Calculated properties

Task: estimate the EAM (force field) result for Co2 Fe5 Ni5 (No. 12).
Answer: lowest optical-branch frequency at the BZ center (negative for an imaginary mode) 140.6 cm⁻¹

Q: What does PET-OMat-S (machine-learned potential) give for Al6 Ir1 Pt1 Rh4 (No. 123) (remark: without LO-TO splitting)?
A: The highest phonon wavenumber at q = 0 (without LO–TO splitting) is 406 cm⁻¹.

Task: estimate the PBEsol result for Pt1 Ti1 (No. 198) (in the unit cell of PtAl).
Answer: bulk elastic modulus 284 GPa

Q: What does HSE12s give for Co$_2$Ge (dicobalt germanide) (No. 62) (ferromagnetic configuration)?
A: The calculated band-gap energy is 0.00 eV.
In experiments on Co2Ge (hexagonal, P63/mmc), the band gap is 0 eV (metallic, no gap).

Task: estimate the MACE-MPA-0 (machine-learned potential) result for Ag2 K1 O4 P1 (No. 121).
Answer: cell volume per atom 15.3 A^3/atom

Q: What does MACE-MPA-0 (machine-learned potential) give for TlFeSe2 (C2/m) (-3% uniaxial strain along [010]) (remark: not the ground state)?
A: The cell volume per atom is 25.2 A^3/atom.
Measurements on unstrained TlFeSe2 (C2/m) find a volume of 25.75 Å³/atom (diffraction).

Q: What does r2SCAN give for ordered CuGa$_{0.5}$Al$_{0.5}$O$_2$ (No. 164) (+1.6% biaxial strain in (0001), no Poisson relaxation)?
A: The total energy per atom referenced to zero strain is 5.607 meV per atom and the mean in-plane stress σ$_∥$ (positive = tensile) is 5.587 GPa.

Task: estimate the MS-B86bl result for ZnTe (zinc telluride) (No. 216).
Answer: harmonic mean of the directional hole effective masses 0.196 m_e
When it is measured, the hole mass is 0.6 m_e (300 K).

Task: estimate the mBEEF result for Zr3S2Se4 (P3m1).
Answer: m$_e$* 0.59 m_e

Task: estimate the rVV10 result for C$_5$H$_8$O$_3$S$_2$ (No. 14).
Answer: cell volume per atom 10.8 A^3/atom
When it is measured, the volume is 11.37 Å³/atom (150 K, diffraction).

Task: estimate the rev-vdW-DF2 result for Pt1 Se6 Sn1 Ti1 (No. 163).
Answer: cell volume per atom 23.6 A^3/atom

Task: estimate the r2SCAN+D3(BJ) result for TaNbS4 (P2/m).
Answer: formation energy -1.24 eV atom⁻¹